{"formula": "orthorhombic WMo3S8", "sg": "#44", "case": "(010) in-plane biaxial strain of +2%", "xc": "PBE+D3(BJ)", "calculated energy gap [eV]": 0.65}
{"formula": "trigonal CaGaAl2As", "sg": "#156", "case": "-3% [0001] uniaxial strain, lateral dimensions fixed", "xc": "PBE", "calculated energy gap [eV]": 0.00}
{"formula": "CuAu-ordered GaInSb2", "xc": "PET-OMAD-S (machine-learned potential)", "softest optical mode frequency at q = 0 (negative if unstable) [cm⁻¹]": 44.71}
{"formula": "PbZnBiCl", "sg": "P-6m2", "xc": "rev-vdW-DF2", "mean atomic volume [Å³/atom]": 27.9}
{"formula": "rhombohedral AgScF4", "sg": "#166", "xc": "SevenNet-0 (machine-learned potential)", "remark": "without LO-TO splitting", "maximum zone-center phonon frequency (no LO-TO splitting) [cm⁻¹]": 447}
{"formula": "Si-XII", "case": "(0001) in-plane biaxial strain of -1%", "xc": "spline MEAM (force field)", "remark": "doubtful: this method may have relaxed the cell to another structure than the given one; without LO-TO splitting", "maximum zone-center phonon frequency (no LO-TO splitting) [cm⁻¹]": 592, "experiment": "unstrained Si (Fd-3m): highest zone-centre phonon 520 cm⁻¹ (Raman scattering)"}
{"formula": "monoclinic BiPTa2O4Se4", "sg": "#8", "xc": "PBE", "mean atomic volume [Å³/atom]": 23.1}
{"formula": "cubic Li2CdPd", "sg": "#225", "xc": "PBE", "remark": "doubtful", "Fermi-surface average of vF [10⁵ m/s]": 8.772}
{"formula": "trigonal Cu2CdSnO4", "sg": "#164", "case": "uniaxial [1-100] strain of -3%", "xc": "PBE", "magnetic moment [Bohr magnetons per atom]": 0.00}
{"formula": "wurtzite GaAs", "case": "uniaxial [11-20] strain of +3.6%", "xc": "PBE", "unit-cell edge length a [angstrom]": 4.070, "c-axis lattice parameter [angstrom]": 6.671, "density [g/cm3]": 4.908, "average nearest-neighbor distance [angstrom]": 2.496, "shortest bond length from Ga to its first coordination sphere [angstrom]": 2.496, "longest Ga–X distance (X = first-shell neighbor) [angstrom]": 2.528, "experiment": "unstrained GaAs (P63mc): a = 3.989, c = 6.564 Å (powder); unstrained GaAs (zincblende, F-43m): density 5.36 g/cm³"}
{"formula": "monoclinic Cd2Bi2S4IBr", "sg": "#8", "case": "(001) in-plane biaxial strain of +3.6%", "xc": "PET-OMAD-S (machine-learned potential)", "mean atomic volume [Å³/atom]": 26.2}
{"formula": "monoclinic Ag3In3Sn2", "sg": "#6", "xc": "LDA", "mean atomic volume [Å³/atom]": 22.3}
{"formula": "rhombohedral ScGaN2", "sg": "#166", "xc": "LDA", "calculated energy gap [eV]": 1.33}
{"formula": "orthorhombic Sr2ZrTiO6", "sg": "#38", "case": "initial space group Amm2", "xc": "PBEsol", "remark": "doubtful", "hole effective mass (harmonic mean over directions) [m_e]": 1.329}
{"formula": "BaAlSiH", "sg": "P3m1", "case": "-0.8% biaxial strain in the (0001) plane", "xc": "PBEsol", "softest optical mode frequency at q = 0 (negative if unstable) [cm⁻¹]": 145.8}
{"formula": "ZnSnSb2", "sg": "I-42d", "case": "at 1 GPa", "xc": "r²SCAN", "softest optical mode frequency at q = 0 (negative if unstable) [cm⁻¹]": 46.96}